Computed values

At the DFT (PBEsol) level, rhombohedral ordered In₀.₂₅Al₀.₇₅P₀.₅As₀.₅ (R3m, no. 160) ((0001) biaxial strain, ε = -1%) shows a calculated lowest direct band-gap energy E_dir of 1.633 eV.
According to r2SCAN-L, tetragonal ordered AlP₀.₄As₀.₆ (I-4m2, no. 119) has a calculated lowest direct band-gap energy E_dir of 1.813 eV.
According to B3PW91, tetragonal Cs₂H₄Pd (P4₂/mnm, no. 136) (+1.2% [001] uniaxial strain) has a calculated lowest direct band-gap energy E_dir of 4.607 eV.
At the PBE0-1/3 level, Cs2O (Fm-3m) shows a calculated lowest direct band-gap energy E_dir of 4.314 eV. Experiment gives Cs2O (R-3m) a smallest direct gap of 2.2 eV (powder, 4.2 K, optical absorption).